DFT results

Q: What does DFT (PBEsol) give for Al2PSb (P3m1) (-1.5% uniaxial strain along [11-20])?
A: The energy relative to the unstrained cell is 1.717 meV/atom and the uniaxial stress, positive in tension is -1.477 GPa.

Q: What does DFT (r2SCAN) give for Mo4N3 (R-3m, rhombohedral)?
A: The density is 9.290 g/cm³, the mean distance to the nearest neighbour is 2.157 Å, the lattice constant a is 2.809 Å, the lattice constant c is 33.42 Å and the mean distance from the Mo site to its first shell of neighbours is 2.172 Å.

Task: estimate the r2SCAN+SOC result for RbSnH2 (C2, monoclinic) (remark: doubtful).
Answer: hole mass (harmonic mean over directions) 1.348 m_e

Q: What does PBE0+SOC give for InCdGaF6 (P312, trigonal) (biaxial ε_∥ = +3.6%, (0001) plane)?
A: The calculated smallest direct gap is 4.453 eV.

Q: What does DFT (PBEsol) give for SrCuBi (I4_1md, tetragonal)?
A: The lowest optical phonon at the zone centre (negative if imaginary) is 45.08 cm⁻¹.

Q: What does rVV10 give for BiSb3Se6 (Pm, monoclinic) (remark: without LO-TO splitting)?
A: The highest zone-center phonon frequency is 187 cm⁻¹.

Task: estimate the DFT (PBEsol) result for bixbyite In2O3 (Ia-3) (+2.4% biaxial strain in the (001) plane) (remark: without LO-TO splitting).
Answer: highest zone-center phonon frequency 578 cm⁻¹
Experiment gives unstrained In2O3 (cubic bixbyite, Ia-3) a highest zone-centre phonon of 636.2 cm⁻¹ (single crystal, 10 K, Raman spectroscopy).

Task: estimate the DFT (PBEsol) result for NiAu2CuSn2 (Immm, orthorhombic) (at p = 4 GPa) (remark: without LO-TO splitting).
Answer: highest zone-center phonon frequency 206 cm⁻¹

Q: What does vdW-DF3-opt1 give for Mo3S5Te (P3m1)?
A: The density of states within about 0.2 eV of the Fermi level is 0.381 states/eV per atom.

Q: What does rVV10 give for WTlOBr4 (C2/m, monoclinic) ((100) plane strained biaxially by +1.6%, remaining dimensions unchanged)?
A: The lowest optical phonon at the zone centre (negative if imaginary) is -57.82 cm⁻¹.

Task: estimate the DFT (PBEsol) result for Cs4Zn4AsP3 (Imm2, orthorhombic) (remark: doubtful).
Answer: mean electron effective mass 0.33 electron masses

Q: What does PET-MAD-S 1.6 (machine-learned potential) give for Sc2InN3 (Immm) (+0.8% biaxial strain in the (010) plane)?
A: The volume is 11.9 Å³ per atom.

Task: estimate the DFT (r2SCAN) result for YZr3 (Pmm2).
Answer: lattice constant a 3.331 Å, lattice constant b 5.224 Å, lattice constant c 5.825 Å, density 5.939 g/cm³ and mean distance to the nearest neighbour 3.213 Å

Task: estimate the DFT (PBEsol) result for LiSb3O4Cl2 (Amm2, orthorhombic) (biaxial ε_∥ = +3%, (100) plane).
Answer: lowest optical phonon at the zone centre (negative if imaginary) 66.16 cm⁻¹

Task: estimate the DFT (r2SCAN) result for Sc2GaN3 (I4/mmm, tetragonal) (biaxial ε_∥ = +2%, (001) plane).
Answer: energy relative to the unstrained cell 9.240 meV/atom and mean in-plane stress, positive in tension 6.489 GPa

Q: What does hybrid DFT (HSE06) give for V2Cu3Ir3 (P-6m2) (on the lattice of V2Ru3Ir3)?
A: The calculated band gap is 0.00 eV.

Task: estimate the vdW-DF3-opt2 result for Ti4WNi3 (P4/mmm).
Answer: density of states within about 0.2 eV of the Fermi level 1.233 states/eV per atom

Q: What does hybrid DFT (HSE06) give for Li2PbSe3 (Imm2, orthorhombic) (remark: without LO-TO splitting)?
A: The highest zone-center phonon frequency is 350 cm⁻¹.

Task: estimate the r2SCAN+D3(BJ)-ATM result for RhPtZnIn (Pmmm, orthorhombic).
Answer: volume 15.3 Å³ per atom

Task: estimate the rMS-RPBEl result for AlHfZn4 (P6/mmm, hexagonal) (remark: doubtful: it includes the strain energy of another functional's geometry).
Answer: formation energy -0.18 eV per atom

Q: What does DFT (r2SCAN) give for CsNa2RhCl6 (R-3, rhombohedral) (at p = 6 GPa)?
A: The lowest optical phonon at the zone centre (negative if imaginary) is 58.50 cm⁻¹, the mean electronic relative permittivity is 3.259, the long-wavelength refractive index (mean over directions) is 1.805 and the birefringence (extraordinary less ordinary index) is -0.064.

Task: estimate the DFT (PBEsol) result for SrNi2Al (R-3m, rhombohedral).
Answer: elastic Debye temperature 314.3 K

Task: estimate the DFT (r2SCAN) result for ZrFeIrIn (F-43m).
Answer: volume 16.2 Å³ per atom

Task: estimate the DFT (PBEsol) result for SrCaMg4In2Sn2 (Amm2).
Answer: elastic Debye temperature 274.9 K

Q: What does DFT (PBEsol) give for rock-salt magnesium telluride?
A: The mean lattice thermal conductivity at 300 K is 5.924 W/(m K) and the mean lattice thermal conductivity at 300 K with a single isotope of each element is 6.053 W/(m K).

Task: estimate the optPBE-vdW result for BT2 (C2, monoclinic).
Answer: formation energy -3.37 eV per atom

Q: What does DFT (r2SCAN) give for Mg2ScCu (P4mm) (remark: doubtful)?
A: The mean Fermi velocity is 6.188 10⁵ m/s.

Task: estimate the r2SCAN+D3(BJ)-ATM result for LaPdGeO (P4/nmm).
Answer: volume 17.9 Å³ per atom

Q: What does DFT (PBEsol) give for CsK2I3 (P-3m1, trigonal)?
A: The calculated band gap is 3.82 eV.

Q: What does MS-B86bl give for AgBiOTe (P4/nmm) (+2.25% shear strain between [001] and [110]) (remark: doubtful: the gap is so narrow that the bands may be crossed or inverted)?
A: The calculated smallest direct gap is 0.494 eV.

Task: estimate the hybrid DFT (HSE06) result for NaCl-type cadmium(II) sulfide (biaxial ε_∥ = +3%, (111) plane).
Answer: calculated band gap 1.11 eV
Measurements on unstrained CdS (hexagonal, P63mc) find a band gap of 2.42 eV.

Task: estimate the DFT-LDA result for distrontium copper trioxide (Immm, orthorhombic) ((001) plane strained biaxially by +2.4%, remaining dimensions unchanged).
Answer: density of states within about 0.2 eV of the Fermi level 0.119 states/eV per atom